Computed values

Ti$_3$AlSi (titanium aluminum silicide) (Pm$\bar{3}$m, #221) by r2SCAN+SOC (remark: doubtful: it includes the strain energy of another functional's geometry) → formation energy 0.1 eV atom⁻¹
Li2LuCl5 (I4/m), -2.25% uniaxial strain along [110], other dimensions held by DFT (LDA) → average nearest-neighbour interatomic distance 2.340 angstrom, shortest Cl–X distance (X in the first shell) 2.261 angstrom, maximum distance from Cl to its first-shell neighbors 2.616 angstrom
Sr$_3$MgPtO$_6$ (strontium magnesium platinum oxide) (R$\bar{3}$c, #167), +1.6% uniaxial strain along [1-100] by mBJ (remark: doubtful: the differences between the cells may be largely numerical noise or rounding) → reciprocal of the direction-averaged inverse hole effective mass 2.342 mₑ
ZrHf$_2$S$_6$ (zirconium hafnium sulfide) (P$\bar{3}$m1, #164) by hybrid DFT (HSE06) → calculated minimum vertical band gap 2.421 eV
CaAg2GeO4 (I-42m) by DFT (LDA) → bulk modulus 108 GPa
low-temperature monoclinic CsH$_2$PO$_4$ by DFT-PBE → formation energy -1.9 eV atom⁻¹ [measured: CsH2PO4 (P21/m): formation enthalpy = -374 kcal/mol (298 K)]
SnGe$_2$SiO$_8$ (P3, #143), at 10 GPa by DFT-PBEsol → calculated minimum vertical band gap 3.121 eV
GeSi15 (Amm2), -1.6% biaxial strain in the (010) plane by PBE0@PBE → calculated energy band gap 1.5 eV
Cs2CdPbBr6 (P4/mmm), +3% biaxial strain in the (100) plane by HSE06@PBE → calculated minimum vertical band gap 2.631 eV
NiCuAl$_2$ intermetallic (P4/mmm, #123), -1% biaxial strain in the (100) plane by DFT-PBEsol → c 5.828 angstrom, D$_{calc}$ 6.000 g/cm³, average nearest-neighbour interatomic distance 2.494 angstrom, shortest Cu–X distance (X in the first shell) 2.549 angstrom, maximum distance from Cu to its first-shell neighbors 2.930 angstrom, lattice strain perpendicular to the (100) planes 1.568 %
HgCd$_3$S$_2$Se$_2$ (P3m1, #156), +1% biaxial strain in the (0001) plane by WC → calculated energy band gap 0.2 eV
SiGe (Pmm2) by GFN1-xTB (tight binding) → lowest optical phonon frequency at Γ (imaginary shown as negative) 67.53 1/cm
HfZr2GeS8 (Pmm2) by RPBE → CBM effective mass 0.40 mₑ
ordered Hf$_{0.5}$Zr$_{0.5}$O$_2$ (P$\bar{4}$m2, #115), +0.8% uniaxial strain along [110] by DFT-PBE → lowest optical phonon frequency at Γ (imaginary shown as negative) 40.28 1/cm, average ε$_∞$ 5.261, orientationally averaged refractive index in the long-wavelength limit 2.294
InAu$_3$ intermetallic (Fm$\bar{3}$m, #225) by PET-MAD-S 1.6 (machine-learned potential) → mean atomic volume 19 Å³/atom [measured: InAu3 (Pmmn): volume = 17.98 Å³/atom (diffraction)]
Pb$_3$ZrSn$_2$O$_9$ (lead zirconium tin oxide) (P4/mmm, #123) by DFT-PBEsol → mean atomic volume 14 Å³/atom
C15 ZrZn2 (Fd-3m) by MACE-MPA-0 (machine-learned potential) (remark: without LO-TO splitting) → ω$_{max}$(Γ) 190 1/cm
fluorite CaF$_2$ by MACE-MPA-0 (machine-learned potential) → Voigt–Reuss–Hill shear modulus 32.64 GPa, Hill-averaged Young's modulus 84.91 GPa, elastic stiffness coefficient c$_{11}$ 139.3 GPa, elastic stiffness coefficient c$_{12}$ 36.83 GPa, elastic stiffness coefficient c$_{44}$ 23.95 GPa [measured: shear modulus = 42.58 GPa (fluorite, 298 K, Hill average of single-crystal constants, pulse ultrasonic), Young's modulus = 96.5 GPa (single crystal), C11 = 164.94 GPa (fluorite, single crystal, 295.5 K, adiabatic), C12 = 47 GPa (single crystal, 298 K), C44 = 33.83 GPa (single crystal, 300 K)]
ZnCdSi2O6 (Cm), +1.5% biaxial strain in the (010) plane, other dimensions held by PET-OMat-S (machine-learned potential) → E$_{strain}$ 5.812 meV/atom, average in-plane stress (tensile positive) 5.981 GPa
Tl$_4$Ga$_4$SSe$_7$ (Pm, #6), +3% biaxial strain in the (001) plane, other dimensions held by vdW-DF-C09 → E$_{strain}$ 12.57 meV/atom, average in-plane stress (tensile positive) 2.238 GPa
NaMnF3 (Pm-3m) by DFT-PBE (remark: not the ground state) → D$_{calc}$ 3.042 g/cm³, average nearest-neighbour interatomic distance 2.270 angstrom, lattice parameter a 4.192 angstrom, mean distance between the sodium site and the 12 closest atoms 2.964 angstrom [measured: NaMnF3 (Pnma): density = 3.492 g/cm³ (X-ray density)]
AgCrP$_2$Se$_6$, 2D form, +3.6% uniaxial strain in its plane, at right angles to a shortest lattice vector, other dimensions held by DFT-PBEsol → calculated energy band gap 0.8 eV
In$_2$GaAlO$_6$ (indium gallium aluminum oxide) (P$\bar{6}$m2, #187), +1.6% uniaxial strain along [0001] by SevenNet-l3i5 (machine-learned potential) → mean atomic volume 12 Å³/atom
layered perovskite Sr2MoO4 (I4/mmm), +1.5% biaxial strain in the (001) plane by PET-OMAD-S (machine-learned potential) → mean atomic volume 14 Å³/atom